DFT results

GFN1-xTB (tight binding) run on Si₂CGe [Pmn2₁], ε_biax = -0.75% in the (001) plane (remark: doubtful: it relaxed to a cell whose proportions differ from the given one's by over 8%) finished: atomic volume = 16 A^3/atom
LDA run on cubic cadmium telluride finished: atomic volume = 33 A^3/atom [measured: volume = 34.01 Å³/atom (diffraction)]
PET-OMat-S (machine-learned potential) run on Ni₂PAsS₂ [P2₁], ε_biax = +1% in the (001) plane finished: atomic volume = 15 A^3/atom
PBE run on Ta₃W₂Cr₃N₄ [P4mm], ε_biax = +2.4% in the (001) plane finished: atomic volume = 12 A^3/atom
rev-vdW-DF2 run on Nb₃ReS₄Se₄ [P3m1] finished: atomic volume = 21 A^3/atom
PBE+D3(BJ) run on In₃Ga₅TeSe₇ [Cm], ε_biax = +2.4% in the (100) plane finished: atomic volume = 28 A^3/atom
PBEsol run on Cu₂NiPbS₄ [I4̄], uniaxial strain ε = +0.8% along [001] finished: atomic volume = 19 A^3/atom
r²SCAN run on Ag₂Na₂PF [P4mm], 10 GPa finished: atomic volume = 15 A^3/atom
PBEsol run on Ni2AgSn [Fm-3m], +2.4% biaxial strain in the (111) plane finished: atomic volume = 15 A^3/atom
PBEsol run on Ag₂H₂OS [Pm] finished: atomic volume = 14 A^3/atom
rev-vdW-DF2 run on γ-germanium telluride [Pnma] finished: atomic volume = 27 A^3/atom [measured: GeTe (Fm-3m): volume = 27.16 Å³/atom (diffraction)]
rev-vdW-DF2 run on Sn₂Si₃C₄Ge [R3m], 1.5 GPa finished: atomic volume = 15 A^3/atom
r²SCAN run on ordered Hf₀.₂₅Ti₀.₇₅O₂ [P4̄2m] finished: atomic volume = 10 A^3/atom
optB88-vdW run on Ni2As2S3Se3 [R3] (remark: doubtful: the cell's symmetry or starting geometry may have kept it from a lower structure) finished: atomic volume = 20 A^3/atom
MACE-MPA-0 (machine-learned potential) run on Hf₂ZrSe₆ [Immm] (remark: doubtful: it relaxed to a cell whose proportions differ from the given one's by over 8%) finished: atomic volume = 23 A^3/atom
PBEsol run on HfZrCrN₃ [P3m1] finished: atomic volume = 10 A^3/atom
PBE run on VNbC₂ [P6̄m2] finished: atomic volume = 10 A^3/atom
CHGNet 0.3.0 (machine-learned potential) run on VNbN₂ [P3m1] (remark: doubtful: it relaxed to a cell whose proportions differ from the given one's by over 8%) finished: atomic volume = 12 A^3/atom
PBEsol run on IrCu₂NiAl₄ [Pmm2] finished: atomic volume = 13 A^3/atom
rigid-ion Morse (force field) run on alpha-PbO2-type GeO2 [Pbcn] finished: atomic volume = 9 A^3/atom [measured: GeO2 (P42/mnm): volume = 9.20 Å³/atom (diffraction)]
PBEsol run on LiSbS₂ [Pmmm], 4 GPa finished: atomic volume = 20 A^3/atom
LDA run on LaYGa₂O₆ [P4/mmm], 6 GPa finished: atomic volume = 11 A^3/atom
r²SCAN run on Hf₂V₂CN₃ [C2/m], ε_biax = +2% in the (100) plane finished: atomic volume = 11 A^3/atom
PBEsol run on chalcopyrite-type zinc silicon phosphide finished: atomic volume = 19 A^3/atom